Computed values

Within DFT (PBEsol), a (112̄0)-cut slab of SrAl₂Si₂ (around 8 Å in thickness, indices relative to the ordered structure's axes) is found to have a calculated band gap of 0.38 eV.
The (110) facet of In₂TeS in Pmn2₁, #31 (t_film = 7.8 Å) was studied in HSE06@PBE, where its calculated smallest valence-to-conduction band gap at the same k-point equals 1.280 eV.
Experimentally, In (I4/mmm) has a mean surface energy of 0.63 J/m² (generally measured just below melting point). The (001) surface of In in Fm-3m (12.0 Å film) was studied in PET-OMat-S (machine-learned potential), where its γ_surf equals 0.30 J/m^2.
Within DFT-LDA, zinc substituting for thallium (Zn_Tl) in TlSbO₂ in P4mm, #99 (doped with 12.5% zinc, biaxially strained by -2.25% in the ordered crystal's own (001) plane) is found to have a calculated largest E_g near the Fermi energy of 1.044 eV and a calculated energy separation between the highest filled and lowest empty states of 0.120 eV.
The (001) facet of W₄GaS₈ in F4̄3m, #216 (t_film = 14.7 Å) was studied in revPBE, where its D(E) averaged from about 0.2 eV below to about 0.2 eV above E_F equals 0.436 states/eV per atom.
Measurements on MnS (α, Fm-3m) find an ordered moment of 5 μB (for Mn, low temperature, neutron diffraction). MnS in Cmc21 was studied in DFT (PBE), where its maximum site-projected spin moment equals 3.856 μ_B.
W₂MoSi₃Ge₃ in C2, #5 was studied in DFT (PBEsol), where its formation energy from the elements equals -0.20 eV atom⁻¹.
Within DFT-LDA, a sheet of In3Sb3SeS5Te3 (remark: doubtful: it includes the strain energy of another functional's geometry) is found to have a mixing energy relative to isostructural InSbSe₂Te and InSbS₂Te sheets of 4.350 meV per atom.
Ta3Nb4VN8 in Cm was studied in r2SCAN meta-GGA, where its unit-cell parameter a equals 16.23 Å, its lattice parameter b equals 2.927 Å and its c equals 7.626 Å.
Within PBE0@PBE, the (112̄0) facet of YAlO₃ (yttrium orthoaluminate) in R3̄c, #167 (t_film = 10.6 Å) is found to have a calculated band gap of 6.38 eV.
As measured, GaSe (P63/mmc) has a volume of 24.13 Å³/atom (diffraction). 3R-gallium(II) selenide was studied in PBE+D3(BJ), where its volume per atom equals 24.4 Å³ per atom.
SnGeO₄ in Cmmm, #65 was studied in PW91 (remark: doubtful: it includes the strain energy of another functional's geometry), where its formation energy from the elements equals -1.46 eV atom⁻¹.